Simulation summary

At the PET-OMat-S (machine-learned potential) level, SnSiGe2 (P-4m2) shows an average volume per atom of 25.7 A^3/atom. According to DFT-r2SCAN, a sheet of TaOBrI has an IP of 5.33 eV. At the DFT-HSE06 level, wurtzite gallium(III) arsenide shows a calculated direct gap E_g,dir of 1.316 eV. Experimentally, GaAs (zincblende, F-43m) has a band gap of 1.42 eV (297 K, earlier measurement quoted from literature). According to rSCAN, Al2CoNi (P4/mmm) has a magnetic moment of 0.17 μB/atom. According to DFT-r2SCAN, CuAgGa2Se4 (I-4) has an enthalpy of formation of -0.55 eV atom⁻¹. According to rev-vdW-DF2, GaBN2 (Aem2) (remark: doubtful) has a hole effective mass (harmonic mean over directions) of 1.275 m_0. At the DFT-r2SCAN level, Ca2LaVO6 (P2_1/c) shows a maximum local spin moment of 0.000 Bohr magnetons. According to DFT-PBEsol, Ti2TaNbCo8 (R3m) (at 7.5 gigapascals) has an average volume per atom of 11.7 A^3/atom. At the GFN1-xTB (tight binding) level, willemite-II trisilicon tetranitride (+3% biaxial strain parallel to (001), zero out-of-plane strain) shows an electron band mass of 0.78 m_0. Experiment gives Si3N4 (amorphous) an electron mass of 0.5 m_e (film, approximate value). At the PET-OMat-S (machine-learned potential) level, Sn2CGe (R3m) shows an elastic stiffness coefficient c44 of 31.85 GPa. At the WC level, HfWO4 (Pc) (remark: doubtful: it includes the strain energy of another functional's geometry) shows an enthalpy of formation of -2.61 eV atom⁻¹. At the DFT-PBEsol level, lanthanum disilicide (P6/mmm) (remark: without LO-TO splitting) shows a highest Γ-point phonon frequency of 400 cm⁻¹.